NbPtGe (Pnma): calculated and measured properties

Band gap. Calculations give 0.00 eV with rev-vdW-DF2, 0.00 eV with OFR2, 0.00 eV with HSE, 0.00 eV with GGA-PBEsol, 0.00 eV with GGA-PBE, 0.00 eV with MS-PBEl, 0.00 eV with r²SCAN, 0.00 eV with mBEEF, 0.00 eV with MS-B86bl, 0.00 eV with v2-sregTM, 0.00 eV with TM, 0.00 eV with HSE12s+SOC, 0.00 eV with r2SCAN+SOC and 0.00 eV with LDA. Measurements give 0 eV (metallic, no gap).